- La3RhIn3Sn2 (space group P31m), neutral He interstitial, 27-atom cell, from the pure elements: PET-OMAD-S (machine-learned potential) E_form 1.02 eV
- ytterbium nickel borocarbide (space group I4/mmm, tetragonal): DFT (r2SCAN) lattice parameter a 3.496 Å, length of lattice vector c 10.35 Å, D_calc 8.506 g cm⁻³, nearest-neighbor distance averaged over all atoms 1.842 Å, minimum nearest-neighbour distance 1.481 Å; vs observed: a = 3.487, c = 10.643 Å (body-centred tetragonal LuNi2B2C-type, single crystal, 300 K, single-crystal X-ray diffraction)